CaMgGa2Al in I-4m2 by rSCAN → electronic density of states near the Fermi level (within about 0.2 eV) 0.220 states/eV per atom
ordered PbS0.625Se0.375 in Cm, Cm chemical order, 42% hetero-pairs by hybrid DFT (HSE06) → calculated direct gap Eg,dir 0.855 eV
GeSi6C in Amm2 by SCAN (remark: doubtful: it includes the strain energy of another functional's geometry) → formation enthalpy 0.2 eV/atom
GdCuOSe in P4/nmm by r²SCANh → net magnetic moment μ 1.8 μ_B/atom
HCl in Pnma by HSE06+D3 → calculated direct gap Eg,dir 7.321 eV, harmonic average of the effective mass of holes over crystal directions 1.954 m0
orthorhombic HgO, -2.4% axial strain along [010] at fixed cross-section by DD-r²SCANH → calculated energy band gap 2.3 eV; vs experiment: unstrained HgO (Pnma): band gap 2.2 eV (at an unstated temperature)
BaNdV2O5 in P4/mmm by PBEsol+DMFT → maximum PM-phase persistent d-shell moment 1.458 μ_B, maximum equal-time d-shell moment 2.079 μ_B, quasiparticle mass enhancement 3.065
NbVS4 in C2/m by HSE06+D3(BJ) → largest local spin magnetic moment μ_spin 1.361 μ_B